{"compound": "cubic BAs", "space_group": "F-43m", "system": "-1.2% biaxial strain in the (111) plane", "method": "DFT (PBEsol)", "lowest zone-centre optic mode frequency (negative when imaginary) [1/cm]": 701.4, "average κ_L at 300 K [W/mK]": 1217, "phonon thermal conductivity κ_ph in the plane normal to c at 300 K [W/mK]": 1222, "lattice thermal conductivity in the c direction at 300 K [W/mK]": 1208, "isotopically pure lattice thermal conductivity κ_pure at 300 K, averaged over x, y and z [W/mK]": 1391, "experiment": "BAs (zincblende, F-43m): thermal conductivity = 1000 W/(m K) (single crystal, grown by chemical vapor transport); unstrained BAs (F-43m): thermal conductivity = 1500 W/(m K) (295 K, nanosecond TDTR); unstrained BAs (zincblende, F-43m): thermal conductivity = 1200 W/(m K) (single crystal, two-step CVT growth)"}
{"compound": "ordered ZnS0.5Te0.5", "space_group": "R3m", "system": "+2.25% biaxial strain in the (0001) plane", "method": "DFT (PBEsol)", "lattice parameter along the a axis [Å]": 4.135, "unit cell dimension c [Å]": 19.58, "volumetric mass density [g/cm^3]": 4.990, "mean nearest-neighbour distance [Å]": 2.417, "shortest S nearest-neighbour distance [Å]": 2.311, "longest S–X distance (X = first-shell neighbor) [Å]": 2.463}
{"compound": "antifluorite disodium oxide", "system": "-1% uniaxial strain along [001]", "method": "PET-OMAD-S (machine-learned potential)", "energy relative to the unstrained structure [meV atom⁻¹]": 0.437, "tension-positive uniaxial stress [GPa]": -0.976}
{"compound": "defect chalcopyrite zinc thiogallate", "space_group": "I-4", "method": "HSE06@PBE", "theoretical minimum direct band gap [eV]": 3.527}
{"compound": "rocksalt barium selenide", "space_group": "Fm-3m", "system": "+1.5% biaxial strain in the (001) plane, other dimensions held", "method": "MS2", "energy relative to the unstrained structure [meV atom⁻¹]": 4.824, "direction-averaged in-plane stress σ_ip (positive for tension) [GPa]": 1.395}
{"compound": "molybdenum monoboride", "space_group": "Cmcm", "system": "on the lattice of NbB", "method": "revPBE", "density of states within about 0.2 eV of the Fermi energy [states/eV per atom]": 0.525, "average Fermi velocity [10⁵ m/s]": 5.079}
{"compound": "hexagonal rhenium diboride", "system": "at 16 GPa", "method": "DFT (PBEsol)", "c-axis resistivity–mean free path product [10⁻¹⁶ Ω m²]": 5.908}
{"compound": "B2 cesium iodide", "method": "DFT-LDA", "volume per atom [Å3/atom]": 42.9, "experiment": "volume = 47.62 Å³/atom (diffraction)"}